Computed values

Crystal  Symmetry  System  experiment  Method  Remark  Result
ScVFe₄  F4̄3m, cubic  neutral Cᵢ defect, supercell size: 24 atoms, reference: pure elements  -  r2SCAN+rVV10  doubtful  formation energy 0.70 eV
Ba₂Mg₃Al  R3̄m, rhombohedral  neutral Mgᵢ defect, supercell size: 24 atoms, reference: pure elements  -  DFT-LDA  doubtful: it includes the strain energy of another functional's geometry  formation energy 0.61 eV
Rh4Co  C2/m  -  -  DFT (r2SCAN)  doubtful  shear modulus (Hill average) 115.6 GPa; Young's modulus (Hill average) 301.7 GPa; Poisson's ratio (Hill average) 0.304; longitudinal speed of sound in a polycrystal 5.912 km/s; transverse speed of sound in a polycrystal 3.135 km/s; elastic Debye temperature 440.5 K
Nb2CN  P-6m2  (11-20) surface, 4.5 Å film  -  DFT (PBEsol)  -  work function 4.01 eV
Sr₃Ir₄Sn₄  I4̄2m, tetragonal  neutral Hᵢ defect, calculated in a cell of 33 atoms  -  DFT (r2SCAN)  -  largest shift of a host atom 0.234 Å
Ga4Al2P3As3  Pm  neutral Al-on-As antisite (site 1 of 3), 24-atom cell  -  DD-RSH-CAM  doubtful  net spin moment of the cell 0.500 μB; largest spin moment on one atom 0.091 μB
ScCr₂W₃  Cm, monoclinic  -  -  PET-OMat-S (machine-learned potential)  -  shear modulus (Hill average) 77.44 GPa; Young's modulus (Hill average) 206.5 GPa; highest zone-centre vibration of the computed cell 306.3 cm⁻¹; energy of mixing from ScCr5 and ScW5 in the C2/m structure -3.612 meV/atom; Poisson's ratio (Hill average) 0.333; longitudinal speed of sound in a polycrystal 4.929 km/s
ScCu₂Zn₁₀  P1̄, triclinic  neutral V_Cu defect, supercell size: 26 atoms, reference: pure elements  -  MACE-MPA-0 (machine-learned potential)  -  formation energy 0.77 eV
Nb3VS8  Imm2  -  -  r2SCAN+D3(BJ)  doubtful  magnetic moment 0.29 μB per atom
Zn₇S₅Te₂  Cm, monoclinic  -  -  DFT (r2SCAN)  -  lattice constant a 17.13 Å; lattice constant b 3.965 Å; lattice constant c 9.700 Å; β of the conventional cell 111.6 °
In₄NP₃  -  (112̄0) slab, thickness ≈ 10 Å  -  hybrid DFT (HSE06)  -  theoretical band gap 1.29 eV
hafnium monosilicide  Fm3̄m, cubic  -  HfSi (Pnma): volume = 16.97 Å³/atom (diffraction)  DFT (PBEsol)  -  volume 18.7 Å³ per atom
MoNi₂Si₂  P4/mbm, tetragonal  Sb_Si defect, 1 out of 12  -  DFT (r2SCAN)  -  lattice constant a 6.786 Å; lattice constant c 2.646 Å; mean distance from the doped site to its 11 nearest neighbours 2.604 Å; change in volume per atom 2.976 %
orthorhombic LaGaO3  Pnma  -  volume = 11.78 Å³/atom (diffraction)  DFT (PBEsol)  -  volume 11.7 Å³ per atom
LaCoC (010)  P2₁/c, monoclinic  film thickness 9.4 Å  -  DFT (r2SCAN)  -  work function 2.51 eV
La₂Pd₄AgSb₃  C222, orthorhombic  Sn_Sb defect (5-fold site), 1 out of 9  -  DFT (r2SCAN)  -  substitution energy 0.44 eV
Sc₃In₃Ga₂N₈  P2/m, monoclinic  Sn_Ga defect (site 2 of 2), 1 out of 4  -  r2SCAN+D3(BJ)-ATM  -  substitution energy 1.67 eV
Y₄AsP₂Se  P2/m, monoclinic  -  -  DFT (r2SCAN)  -  density of states within about 0.4 eV of the Fermi level 0.224 states/eV per atom
Zr₃InN₂  P6₃/mmc, hexagonal  neutral V_Zr defect (3-fold site), calculated in a cell of 36 atoms  -  SG4  -  density of states within about 0.4 eV of the Fermi level 0.428 states/eV per atom
La2BiS  R-3m  -  -  DFT (r2SCAN)  -  formation energy -1.82 eV per atom
Ag4Al3  Immm  (100) surface, 7.6 Å film  -  r2SCAN+SOC  doubtful: it includes the strain energy of another functional's geometry  surface energy 1.03 J/m²
PbCdI₄  C2/m, monoclinic  -  -  rVV10  -  theoretical smallest direct gap 2.142 eV
Mn3PtS8  R-3m  sheet, 1 layer  -  SevenNet-l3i5 (machine-learned potential)  doubtful: it includes the strain energy of another functional's geometry  formation energy -0.49 eV per atom
TiSnPt2Se8  Cm  sheet, 3 layers  -  optB88-vdW  doubtful: the reference from which the result counts may be unsound  electron affinity 5.14 eV
MgZn2S2Se  Imm2  (100) surface, 7.8 Å film  -  DFT (r2SCAN)  -  theoretical band gap 2.98 eV
Li₄CaSb₂  R3̄m, rhombohedral  -  -  DFT (PBEsol)  -  electron effective mass 0.35 electron masses
silver ferrite (001)  C2/c, monoclinic  film thickness 9.9 Å  -  hybrid DFT (HSE06)  doubtful: it includes the strain energy of another functional's geometry  surface energy 0.14 J/m²
Sc₂AsSe  P6₃/mmc, hexagonal  Bi_Sc defect, Bi doping level: 6.25%  -  DFT (r2SCAN)  -  density of states within about 0.4 eV of the Fermi level 0.436 states/eV per atom
SnPbSeTe  C2  -  -  hybrid DFT (HSE06)  doubtful: it includes the strain energy of another functional's geometry  energy of mixing from Pb2SeTe and Sn2SeTe in the Pmm2 structure -3.126 meV/atom
Cd₃Zn₂SSe₄  Cm, monoclinic  neutral V_Zn defect (site 1 of 2), calculated in a cell of 30 atoms  -  hybrid DFT (HSE06)  doubtful: the moment doesn't fit the electron count, so bands are partly filled on this k-mesh  theoretical widest gap near the Fermi level 1.318 eV; theoretical gap between filled and empty levels 0.000 eV; net spin moment of the cell 1 μB; largest spin moment on one atom 0.175 μB
CoNiGe (100)  Pmc2₁, orthorhombic  film thickness 9.4 Å  -  DFT (r2SCAN)  -  surface energy 1.46 J/m²
CaPtSi (010)  Pnma, orthorhombic  film thickness 4.3 Å  -  HSE12  -  density of states within about 0.2 eV of the Fermi level 0.432 states/eV per atom